Calculated properties

NaInGa₄Se₈ (P4̄2m, tetragonal); DFT-PBEsol (remark: without LO-TO splitting); top zone-centre optical mode 295 cm^-1
PdTe₂ (P3̄m1, trigonal), (101̄0) plane strained biaxially by +1.5%; DFT (r2SCAN); mean atomic volume 26 Å³/atom; vs experiment: unstrained PdTe2 (P-3m1): volume 23.90 Å³/atom (113 K, diffraction)
GdCo2Ge2 (I4/mmm); DFT-PBEsol (remark: not the ground state; without LO-TO splitting); top zone-centre optical mode 306 cm^-1
Ca₄As₂HBr (R3̄m, rhombohedral); SCAN; hole conductivity effective mass (directional harmonic mean) 0.768 m₀
ordered Hf₀.₂₅Ti₀.₇₅O₂ (Immm, orthorhombic), under uniaxial strain of +1.6% in the [100] direction, other dimensions fixed; hybrid DFT (HSE06); average nearest-neighbour interatomic distance 1.968 Å; shortest O nearest-neighbour distance 1.943 Å; longest O–X distance (X = first-shell neighbor) 2.079 Å
Mn₆Fe₃Co₂Ni (Cm, monoclinic); DFT (r2SCAN); cell parameter a 8.902 Å; cell parameter along the b axis 7.304 Å; unit cell dimension c 8.533 Å; crystallographic density D_x 9.191 g/cm^3; average nearest-neighbour interatomic distance 2.380 Å; conventional unit cell angle β 118.6 deg
Cd₃HgS₃Se (P4/mmm, tetragonal); WC; density of states within about 0.2 eV of the Fermi energy 0.170 states/eV per atom
TiBrI₂ (Ama2, orthorhombic), +2% [010] uniaxial strain; r²SCAN+D3(BJ); magnetic moment 0.2 Bohr magnetons per atom
Mg₂Ti₄CN (P3̄m1, trigonal); hybrid DFT (HSE06); calculated energy gap 0.0 eV
ordered Rb₀.₈Cs₀.₂H (R3̄m, rhombohedral); SevenNet-0 (machine-learned potential); B_0 15 GPa
Zr2Pb2S7Se (Cm), at 4 GPa; MS0; density of states within about 0.4 eV of the Fermi energy 0.191 states/eV per atom
pyrochlore In₂Ge₂O₇; GAM; calculated minimum direct energy gap 1.715 eV; vs experiment: In2Ge2O7 (C2/m): band gap 4.43 eV
ScCo₂Ga₄ (R3̄m, rhombohedral); DFT-PBEsol; B_0 131 GPa
Mo₂Si (P6̄2m, hexagonal), constrained to the Fe₂Si lattice; DFT-PBEsol; 589 nm reflectivity 58.95 %; index of refraction at 589 nm 5.089; imaginary refractive index (589 nm) 3.537; index of refraction at 193 nm 1.772; imaginary refractive index (193 nm) 2.888
LiCa₂AgCl₆ (R3, rhombohedral), 1 GPa; DFT (r2SCAN) (remark: doubtful); hole conductivity effective mass (directional harmonic mean) 4.002 m₀
C₁₀H₈N₃O₆V (C2, monoclinic); HSE06+D3(BJ); calculated minimum direct energy gap 4.169 eV